With PBE0@PBE, we obtain for a two-dimensional structure of WMoS4 (space group C2/m, No. 12) (layer number N = 1) an electron affinity (EA) of 3.3 eV. With DFT-PBE, we obtain for a two-dimensional structure of Hf2Ta2S4Te3Se an alloy formation energy referenced to the corresponding HfTaS2Se2 and HfTaS2Te2 sheets of 0.660 meV per atom. With rVV10, we obtain for the N(S) defect in In2SeS (space group P63mc, No. 186) (1/8 substitution) a net spin magnetisation per cell of 1 μB and a max. atomic spin moment ms of 0.360 μB. Calculations on the Si(Ge) defect in MnP-type palladium monogermanide (space group Pnma, No. 62) (25% Si substitution) with DFT-r2SCAN yield a unit cell dimension a of 5.703 Å, a cell parameter along the b axis of 3.547 Å, a lattice parameter c of 6.249 Å, an average of the 8 shortest interatomic distances from the doping site of 2.617 Å and a relative change in volume per atom of -2.091 %. With DFT-PBE, we obtain for tungsten sulfoselenide (space group C2/m, No. 12) a computed min. direct gap of 1.509 eV. In experiments on WSeS (alloy, P63/mmc), the optical gap is 1.77 eV (1 layer, micro-photoluminescence peak). Calculations on a two-dimensional structure of scandium(III) chloride with r2SCAN+D3(BJ) yield an electron affinity (EA) of 4.2 eV. Calculations on the F(O) defect in rutile iridium dioxide (1/16 substitution) with DFT-PBEsol yield a density of electronic states g(E) within roughly 0.4 eV on either side of the Fermi level of 0.472 states/eV per atom. Calculations on Mg4S2SeTe (11-20) (space group P3m1, No. 156) (4.2 Å thick layer) with DFT-PBEsol yield a mean distance to the closest neighbouring atom of 2.433 Å, an extent of the slab's atomic coordinates along the surface normal of 3.115 Å and a smallest interatomic separation of 2.371 Å. With DFT-r2SCAN, we obtain for the (0001) surface of MnCo2 (space group P-3m1) (17.6 Å film) (remark: doubtful: it includes the strain energy of another functional's geometry) a surface energy γ of 2.4 J/m². With DFT-r2SCAN, we obtain for the V(Si)[0] defect (next to 1 Ge, 4 Si and 5 W) in W3GeSi5 (space group Fmm2, No. 42) (27-site supercell, all Δμ = 0 relative to the elemental phases) an E_f of 2.5 eV. With r2SCAN+rVV10, we obtain for VCrP2Se8 (space group C2, No. 5) a magnetic moment of 0.4 Bohr magnetons per atom. Calculations on SrAu2 (11-20) (space group P6/mmm, No. 191) (12.0 Å thick layer) with SevenNet-l3i5 (machine-learned potential) yield a surface energy γ of 0.5 J/m².